Formula & Symmetry & Case & Functional & Remark & Cell volume per atom [Å^3/atom] & experimental value \\
\hline
SrAl6Zn4 & P-6m2 & - & vdW-DF-C09 & - & 18.0 & - \\
Fr2PtF5 & P4/mmm & - & DFT-r2SCAN & - & 23.4 & - \\
wurtzite CdO & - & started as Cmc21 & SevenNet-l3i5 (machine-learned potential) & - & 17.1 & CdO (Fm-3m): volume 12.95 Å³/atom (diffraction) \\
Mg2MnSe3 & Imm2 & at 4 GPa & PET-OMat-S (machine-learned potential) & - & 24.5 & - \\
VFe2Pd6 & Fmmm & -1% uniaxial strain along [001] & PET-OMat-S (machine-learned potential) & - & 14.4 & - \\
Rh2RuAl4 & R3m & +2% biaxial strain in the (0001) plane & r2SCAN+rVV10 & - & 14.7 & - \\
YAgSe2 & C2/m & +3% biaxial strain in the (100) plane & PET-MAD-S 1.6 (machine-learned potential) & - & 27.3 & - \\
Ba2IrPtIn4 & Amm2 & - & DFT-PBEsol & - & 25.4 & - \\
ordered Mg0.5Zn0.5Pd & Fm-3m & - & MACE-MPA-0 (machine-learned potential) & - & 15.2 & - \\
C10H8As3O6Ta & C2 & - & r2SCAN+D3(BJ)-ATM & - & 13.6 & - \\
Ba2Fe2OSe2Br2 & I4/mmm & - & CHGNet 0.3.0 (machine-learned potential) & - & 24.1 & - \\
SrTlO6Br & P312 & - & optB88-vdW & - & 15.3 & - \\
RuNiAl2 & P4/mmm & - & DFT-r2SCAN & - & 12.5 & - \\
La2Pt8NiPd & P6/mmm & -2% biaxial strain in the (10-10) plane & DFT-PBEsol & - & 17.4 & - \\
Na2TaBiSe6 & R-3 & - & DFT-PBEsol & - & 25.8 & - \\
Mg4CdHgS6 & P2/m & - & DFT-PBEsol & - & 18.4 & - \\
Mg3La3NiPd2 & P-62m & - & DFT-PBEsol & - & 22.6 & - \\
FeCoPb & P63/mmc & - & DFT-PBEsol & - & 14.7 & - \\
Cu3AsSe4 & I-42m & - & DFT-PBEsol & - & 21.1 & - \\
VAg3 & I4/mmm & - & MACE-MPA-0 (machine-learned potential) & not the ground state & 17.5 & - \\
Al3B3N4As2 & P3m1 & - & r2SCAN+rVV10 & - & 11.3 & - \\
Cu2ZnPbSe3Te & Cm & - & SevenNet-l3i5 (machine-learned potential) & - & 26.1 & - \\
MgZn3Se2Te2 & Pmm2 & - & optB88-vdW & - & 28.1 & - \\
LaCoSi & P4/nmm & - & DFT-PBEsol & - & 19.1 & - \\